* half-Heusler TiPdGe: DFT (PBEsol) volume 17.0 Å³/atom; vs measured: TiPdGe (P-62m): volume 15.52 Å³/atom (293 K, diffraction)
* Sc-Zr-In compound ScZrIn6 (P4/mmm, no. 123): r2SCAN meta-GGA volume 22.5 Å³/atom
* Zr-Ag-Ga compound ZrAgGa (I4mm, no. 107): DFT (PBEsol) volume 17.6 Å³/atom
* barium calcium sulfide BaCaS2 (R-3m, no. 166), +0.8% biaxial strain in the (0001) plane: WC volume 27.3 Å³/atom